Simulation summary

We ran DFT-HSE06 on Ti2Rh3Cu (space group P-3m1) and found that its calculated energy gap is 0.00 eV. When cubic double perovskite Sr2CrNbO6 is calculated with DFT-PBEsol (remark: not the ground state), the calculated energy gap is 0.32 eV. Experiment gives it a band gap of 2.36 eV (diffuse reflectance). We ran DFT-PBEsol on HgAl2SnO6 (space group R-3) and found that its calculated energy gap is 1.49 eV. We ran DFT (LDA) on the (001) surface of VIr2Al8 (space group Immm) (11.1 Å film) and found that its calculated energy gap is 0.00 eV.